Calculated properties

CoIrPt8 (P4/m) by rVV10 => volume 15.7 Å³ per atom
La2AgSi (Fm-3m) by MS0 => volume 26.4 Å³ per atom
TiCu4Al3 (I4/mmm) by MACE-MPA-0 (machine-learned potential) => volume 13.6 Å³ per atom
ordered CdS0.8Se0.2 (R3m), 4 GPa by Stillinger-Weber (force field) => volume 23.9 Å³ per atom
Cs2Li2Cd2TeSe3 (C2) by r2SCAN => volume 30.3 Å³ per atom
Sb2Se2Te (Cm) by PET-OMAD-S+D3(BJ) (machine-learned potential) => volume 26.4 Å³ per atom [expt.: Sb2Se2Te (R3m): volume = 28.79 Å³/atom (diffraction)]
CuAgHgSiTe4 (I-4) by vdW-DF-cx => volume 29.3 Å³ per atom
CaF2 (calcium fluoride) (Pnnm) by r2SCAN+D4 => volume 15.7 Å³ per atom [expt.: CaF2 (Fm-3m): volume = 13.59 Å³/atom (diffraction)]
Zr3Si3N8 (R-3m) by PET-OMat-S (machine-learned potential) => volume 11.1 Å³ per atom
MnPt5 (P2/m) by HSEsol => volume 14.7 Å³ per atom
K2TeI4 (I4/mmm) by PET-MAD-S 1.6 (machine-learned potential) => volume 44.5 Å³ per atom
RhCu2 (P-62m) by HSE06 (remark: doubtful) => volume 13.0 Å³ per atom
Ti4PtAg (P4/mmm) by HSE06 => volume 16.6 Å³ per atom
MgCd5Se4Te2 (P31m) by r2SCAN => volume 30.4 Å³ per atom
TiMoN2 (Amm2) by r2SCAN+D3(BJ)+SOC => volume 9.7 Å³ per atom
Nb2CdCl6 (C2/m) by r2SCAN+D3(BJ)+SOC => volume 21.6 Å³ per atom